Calculated properties

Formula, Symmetry, Theory, Remark, Atomic volume [Å^3/atom], measured
LiAgCuTaTe4, P222, DFT (LDA), -, 28.1, -
Ba4AsBr5, Immm, DFT (r2SCAN), -, 40.7, -
Pt8PdCu2, C2/m, EAM (force field), -, 14.2, -
Ag2Cu2AlInGa2Se4Te4, C2, DFT (r2SCAN), -, 26.8, -
YVSe4, I4_1/a, DFT (r2SCAN), -, 25.2, -
Cd4MgZnS6, P1, hybrid DFT (HSE06), -, 24.0, -
FeCo2Si2, Pmma, DFT (PBEsol), -, 11.4, -
W2Si3Ge, Amm2, DFT (r2SCAN), -, 14.1, -
Cs2PdSe2, Pbam, MACE-MPA-0 (machine-learned potential), -, 33.9, -
NbSn2Se5S, Cm, r²SCAN+D3(BJ), -, 25.2, -
CrPt5, P-62m, DFT (PBEsol), -, 14.7, -
Cu2ZnHfS4, P-42m, DFT (PBEsol), -, 19.2, -
2H-SiC, -, DFT (LDA), -, 10.2, volume 10.34 Å³/atom (diffraction)
Al2Te5, I4/m, r²SCAN+D3(BJ), -, 31.5, -
CsRbNa2Cd2O4, C2, DFT (r2SCAN), -, 18.6, -
Ca2LaInSe3S, Pm, r²SCAN0, -, 27.8, -
In4BNP4, Cm, DFT (PBEsol), -, 20.0, -
MgSc2Sn2, P4/mbm, LAK, -, 24.0, -
TiSn4S5Se5, Cm, DFT (LDA), -, 22.5, -
Pt4In, I4/m, DFT (PBEsol), -, 15.8, -
Ta3Ga2N, P4_132, PET-MAD-S 1.6 (machine-learned potential), -, 14.2, -
VW2Ge3Si3, I4mm, MACE-MPA-0 (machine-learned potential), -, 14.2, -
Ti2TaAlIr4Co8, Fmm2, MACE-MPA-0 (machine-learned potential), -, 12.8, -
chalcopyrite CdGeP2, I-42d, DFT (r2SCAN), -, 22.5, volume 22.15 Å³/atom (diffraction)
Te3As4, C2/m, rev-vdW-DF2, -, 25.9, -
EuI2, Pbca, PET-OMat-S+D3(BJ) (machine-learned potential), -, 38.8, "EuI2 (Pnma): volume 41.82 Å³/atom (293 K, diffraction)"
Cr3Ir, Immm, DFT (PBEsol), -, 12.0, Cr3Ir (Pm-3n): volume 12.71 Å³/atom (diffraction)
IrRuO4, P2_1/c, MACE-MPA-0 (machine-learned potential), -, 10.1, -
TaPd, P4/nmm, EAM (force field), doubtful: it relaxed to a cell whose proportions differ from the given one's by over 8%, 17.1, -
Y2HfAs3, C2/m, DFT (r2SCAN), -, 22.7, -
Ni5Au4, I4/mmm, MACE-MPA-0 (machine-learned potential), -, 14.1, -
Ti3Ir2Ge3, P-62m, r²SCAN+SOC, -, 15.8, -